{"compound": "wurtzite indium monoantimonide", "system": "(11-20)-plane biaxial strain: +3%", "method": "DFT-LDA", "volume per atom [Å3/atom]": 35.1, "measured": "unstrained InSb (F-43m): volume 33.85 Å³/atom (diffraction)"}
{"compound": "6H-carborundum", "space_group": "#186", "system": "(11-20)-plane biaxial strain: +2.4%", "method": "GFN1-xTB (tight binding)", "calculated direct band gap [eV]": 2.908, "measured": "unstrained SiC (3C, F-43m): smallest direct gap 5.8 eV (X5v-X1c critical point transition, assigned with band calculation, reflectivity)"}
{"compound": "In3AlAs4", "space_group": "#156", "method": "HSE06 hybrid DFT", "calculated direct band gap [eV]": 0.691}
{"compound": "B2NP", "space_group": "#187", "system": "3 GPa", "method": "PBE+D3(BJ)", "dilatation ΔV/V [%]": -8.412}
{"compound": "InAlB2N4", "space_group": "#156", "method": "SevenNet-0 (machine-learned potential)", "volume per atom [Å3/atom]": 9.4}
{"compound": "EuFeCo4", "space_group": "Immm", "method": "PBE+U", "highest spin moment of any atom [Bohr magnetons]": 6.740}
{"compound": "TiNbCu4Al2", "space_group": "#123", "method": "DFT (PBE)", "E_f [eV per atom]": -0.20}
{"compound": "RbYCdN2", "space_group": "#115", "method": "DFT (PBEsol)", "E_f [eV per atom]": -0.41}
{"compound": "MoVTe4", "space_group": "P-6m2", "system": "+1.5% biaxial strain in the (0001) plane", "method": "rev-vdW-DF2", "out-of-plane strain ε⊥ for the (0001) orientation [%]": -1.270}
{"compound": "AgCu2Br3", "space_group": "#63", "method": "DFT (PBEsol)", "E_f [eV per atom]": -0.29}
{"compound": "SbInSeTe2", "system": "2D form", "method": "HSEsol", "calculated E_gap [eV]": 1.09}
{"compound": "InAlN2", "space_group": "#156", "system": "+3% uniaxial strain parallel to [0001]", "method": "r2SCAN meta-GGA", "direction-averaged hole mass mh (harmonic mean) [m0]": 0.457}
{"compound": "TaSbO", "space_group": "C2/m", "method": "DFT (PBE)", "average DOS within approximately ±0.4 eV of the Fermi level [states/eV per atom]": 0.476}
{"compound": "trisodium arsenide", "space_group": "#194", "method": "PET-OMAD-S (machine-learned potential)", "volume per atom [Å3/atom]": 24.9, "measured": "volume 25.17 Å³/atom (diffraction)"}
{"compound": "WSSe", "space_group": "#6", "system": "(001)-plane biaxial strain: -2.4%", "method": "PBE+D3(BJ)", "longest S–X distance (X = first-shell neighbor) [Å]": 2.403, "out-of-plane strain ε⊥ for the (001) orientation [%]": 0.880}
{"compound": "zinc-blende boron monophosphide", "system": "(001) in-plane biaxial strain of +3%, no out-of-plane cell relaxation", "method": "GFN1-xTB (tight binding)", "strain-induced change in total energy [meV per atom]": 24.95, "avg. in-plane stress (+ = tension) [GPa]": 10.46}
{"compound": "gallium monosulfide", "space_group": "#216", "method": "PET-OMAD-S (machine-learned potential)", "remark": "doubtful: it includes the strain energy of another functional's geometry", "E − E(P-6m2) [meV per atom]": 486.1}
{"compound": "Ba2ZrRuO6", "space_group": "Fm-3m", "system": "-3% biaxial strain in the (001) plane, other dimensions held", "method": "DFT (PBEsol)", "average DOS within approximately ±0.2 eV of the Fermi level [states/eV per atom]": 0.257, "spin polarization P close to the Fermi level [%]": -84.82, "highest spin moment of any atom [Bohr magnetons]": 1.034}
{"compound": "NbZr2TiO8", "space_group": "#115", "method": "r2SCAN meta-GGA", "highest spin moment of any atom [Bohr magnetons]": 0.427}
{"compound": "Al2PAs", "space_group": "P3m1", "method": "SevenNet-0 (machine-learned potential)", "C44 [GPa]": 31.64, "Poisson's ratio from the Hill-averaged bulk and shear moduli": 0.306, "Vickers hardness HV from an empirical formula [GPa]": 5.389, "speed of sound (longitudinal, polycrystalline) [km/s]": 6.519, "polycrystalline shear wave velocity [km/s]": 3.447, "θD from elastic constants [K]": 408.8}
{"compound": "SnGeSi2O8", "space_group": "#44", "system": "(100) in-plane biaxial strain of +2.4%, no out-of-plane cell relaxation", "method": "rigid-ion Morse (force field)", "strain-induced change in total energy [meV per atom]": 20.23, "avg. in-plane stress (+ = tension) [GPa]": 13.05}
{"compound": "Li4AuInSn2", "space_group": "#166", "method": "DFT (PBEsol)", "average DOS within approximately ±0.2 eV of the Fermi level [states/eV per atom]": 0.291}
{"compound": "ScAlO3", "space_group": "R-3c", "method": "r2SCAN meta-GGA", "volume per atom [Å3/atom]": 9.4, "measured": "ScAlO3 (Pnma): volume 9.30 Å³/atom (293 K, diffraction)"}
{"compound": "Li5PS4Cl2", "space_group": "#38", "system": "(001)-plane biaxial strain: +1%", "method": "GW (G0W0@PBE)", "calculated E_gap [eV]": 4.73}